Simulation summary

formula	space group	case	method	remark	result	expt.
TaCo6Ag5	Cmmm	-	EAM (force field)	doubtful: it relaxed to a cell whose proportions differ from the given one's by over 8%	compression modulus 151 GPa	-
ordered Na0.75Li0.25S	Amm2	-	vdW-DF3-opt2	-	average volume per atom 24.5 Å^3/atom	-
Hf2NbMn3	R-3m	-	HSE03	-	net spin moment 1.10 Bohr magnetons per atom	-
Bi12HfO20	I23	-	r²SCAN	-	average volume per atom 16.4 Å^3/atom	-
SrAuCu4	P-6m2	-	PET-OMat-S (machine-learned potential)	without LO-TO splitting	ω_max(Γ) 219 cm^-1	-
Sc3SbIn2F14	Imm2	-	GGA-PBEsol	-	strong optical absorption onset E_onset at 10 μm⁻¹ 4.188 eV; R at 589 nm 9.423 %; index of refraction n for 589 nm light 1.886; extinction coefficient k at 589 nm 0.000; index of refraction n for 193 nm light 1.595; extinction coefficient k at 193 nm 0.625	-
PdTeBr	C2/m	-	r²SCAN+rVV10	-	heat of formation -0.50 eV atom⁻¹	-
IrAgCu2Ga4	P3m1	-	MACE-MPA-0 (machine-learned potential)	without LO-TO splitting	ω_max(Γ) 201 cm^-1	-
SrHfO3	Cmcm	uniaxial strain ∥ [100]: -2%	PET-OMAD-S (machine-learned potential)	-	strain energy per atom 2.042 meV atom⁻¹; uniaxial tensile stress (negative in compression) -1.611 GPa	-
BaIrPtO6	P312	-	MACE-MPA-0 (machine-learned potential)	-	elastic constant C44 28.64 GPa; ν_H 0.351; longitudinal wave speed c_L in a polycrystal 4.208 km/s; polycrystalline shear wave velocity 2.017 km/s; θ_D from the mean sound velocity 268.2 K	-
TaWSi2C4	P3m1	-	SCAN	doubtful: it includes the strain energy of another functional's geometry	heat of formation 0.09 eV atom⁻¹	-
Hf2V3Rh	R-3m	+1% biaxial strain parallel to (0001), zero out-of-plane strain	GGA-PBEsol	-	electronic DOS in a window of about ±0.2 eV centered on the Fermi energy 0.695 states/eV per atom; strain energy per atom 3.779 meV atom⁻¹; mean in-plane stress (negative in compression) 3.746 GPa	-
AgSn2InTe4	P2/m	-	DFT-LDA	-	electronic DOS in a window of about ±0.4 eV centered on the Fermi energy 0.393 states/eV per atom	-
CuInSiTe4	I-4	-	rSCAN	-	hole effective mass (harmonic mean over directions) 0.294 m_e	-
U2SbN2	P-3m1	-	HSE	-	average volume per atom 19.0 Å^3/atom	U2SbN2 (I4/mmm): volume 18.67 Å³/atom (diffraction)
YPdAu4	R3m	-	SCAN	doubtful: it includes the strain energy of another functional's geometry	heat of formation -0.63 eV atom⁻¹	-
CaBi2ZrO6	R3	under 8 GPa	r²SCAN	-	optical transition energy (median) 6.786 eV	-
K2SiH6	Fm-3m	-	HSE	-	ν_H 0.245; longitudinal wave speed c_L in a polycrystal 4.704 km/s; polycrystalline shear wave velocity 2.732 km/s; θ_D from the mean sound velocity 381.6 K	-
C10H10O4Se2	P-1	using the C10H10O4S2 cell parameters	MVS	-	hole effective mass (harmonic mean over directions) 1.290 m_e	-
ordered In0.2Al0.8P0.4As0.6	Imm2	using the InGa4P2As3 cell parameters	r²SCAN	-	nearest-neighbor distance averaged over all atoms 2.421 Å; mean distance between the aluminum site and the 4 closest atoms 2.420 Å	-
C17H22O5S	P1	under 1.5 GPa	HSE06+D3(BJ)	-	average volume per atom 8.2 Å^3/atom	C17H22O5S (P1) at ambient pressure: volume 9.11 Å³/atom (100 K, diffraction)
KPH	P1	-	r²SCAN	-	CBM effective mass 0.52 m_e	-
ordered Cu3VS2Te0.5Se1.5	Cm	-	HSE	-	theoretical minimum direct band gap 1.819 eV	-
ordered LaZn3Si0.5Ge0.5	Amm2	-	GGA-PBEsol	-	electronic DOS in a window of about ±0.2 eV centered on the Fermi energy 0.264 states/eV per atom	-